Compound	Space group	System	Functional	Remark	Result	measured
cuprite (Cu2O)	-	-	PBE+D3(BJ)	-	bulk modulus K 116 GPa	bulk modulus 110 GPa (cuprite, 300 K, adiabatic)
Ba2TiMnSb4	I-4m2	-	DFT (PBE)	doubtful	DOS near E_F (about ±0.2 eV) 0.523 states/eV per atom; electron spin polarization in an energy window around E_F -79.74 %; maximum atom-resolved spin moment 3.619 μ_B	-
Cd2HgMgSe4	Cm	-	DFT (PBEsol)	-	calculated lowest direct band-gap energy E_dir 0.522 eV	-
Al3Au3Hf2	Amm2	-	DFT (PBEsol)	-	enthalpy of formation -0.5 eV atom⁻¹	-
BrCl2Li3	P-6m2	-	MACE-MPA-0 (machine-learned potential)	-	enthalpy of formation -1.8 eV atom⁻¹	-
natrite (CNa2O3)	-	-	DFT (PBEsol)	doubtful: it includes the strain energy of another functional's geometry	enthalpy of formation -1.8 eV atom⁻¹	formation enthalpy -1131 kJ/mol (298 K)
Ge7Si	P-43m	-	DFT-LDA	-	mean atomic volume 22 Å^3/atom	-
KLiO6Ta2	R3m	-	DFT (PBE)	doubtful	harmonic average of the effective mass of holes over crystal directions 2.224 mₑ	-
VMo4	Fmmm	-	vdW-DF-cx	-	DOS near E_F (about ±0.2 eV) 0.552 states/eV per atom	-
SnSiS2Se2	-	sheet	DFT (PBE)	doubtful	electron affinity 5.9 eV	-
Cr3MoO12	Pmm2	-	DFT (r2SCAN)	-	DOS near E_F (about ±0.4 eV) 0.176 states/eV per atom	-
SiTi	Cmmm	(001) plane strained biaxially by +3%, remaining dimensions unchanged	DFT (r2SCAN)	without LO-TO splitting	highest Γ-point phonon frequency 337 cm⁻¹	-
CGe4	C2/m	-	DFT-LDA	-	frequency of the lowest Γ-point optical mode (negative values denote imaginary frequencies) 72.09 cm⁻¹	-
Li2VNbO6	R-3	on the lattice of Li2TaNbO6	DFT (r2SCAN)	-	C33 251.8 GPa; C44 104.3 GPa; Poisson's ratio from the Hill-averaged bulk and shear moduli 0.166; polycrystalline longitudinal elastic wave velocity v_l 7.664 km/s; polycrystalline shear wave velocity 4.849 km/s; θ_D from the mean sound velocity 723.4 K	-
GeO8Si2Ti	P-1	at p = 4 GPa	rigid-ion Morse (force field)	-	mean atomic volume 9 Å^3/atom	-
cubic CdCl3Cs	Pm-3m	-	PET-OMat-S (machine-learned potential)	-	mean atomic volume 30 Å^3/atom	volume 28.12 Å³/atom (diffraction)
O8Si3Sn	R3m	-	SevenNet-0 (machine-learned potential)	without LO-TO splitting	highest Γ-point phonon frequency 1184 cm⁻¹	-
AlAs2In5P4	P3m1	(0001) plane strained biaxially by -2%	DFT (r2SCAN)	-	lattice constant a 4.080 angstrom; c 20.75 angstrom; theoretical density 4.857 g/cm^3; average distance from each atom to its closest neighbor 2.501 angstrom; shortest Al–neighbor distance in the first coordination shell 2.368 angstrom; largest Al–ligand distance in the first coordination shell 2.483 angstrom	-
AlIn3O6	R3	-	HSE06@PBE	-	calculated VBM–CBM gap 3.1 eV	-
TiTaSi2	Pm	at 5 GPa	DFT (r2SCAN)	-	DOS near E_F (about ±0.4 eV) 0.481 states/eV per atom	-
Ga3AlN2AsP	Cm	-1.5% biaxial strain in the (010) plane	DFT-LDA	-	lattice constant a 6.944 angstrom; lattice parameter b 7.093 angstrom; c 4.886 angstrom; theoretical density 5.106 g/cm^3; average distance from each atom to its closest neighbor 2.060 angstrom; shortest N–neighbor distance in the first coordination shell 1.943 angstrom	-
AsI6Sb	-	two-dimensional crystal	DFT (r2SCAN)	-	calculated lowest direct band-gap energy E_dir 2.368 eV	-
LiOSbSe	R3m	-	r²SCAN+D4	-	calculated VBM–CBM gap 1.6 eV	-
Ga3InSSe3	P3m1	at p = 6 GPa	GLLB-SC	-	harmonic average of the effective mass of holes over crystal directions 0.263 mₑ	-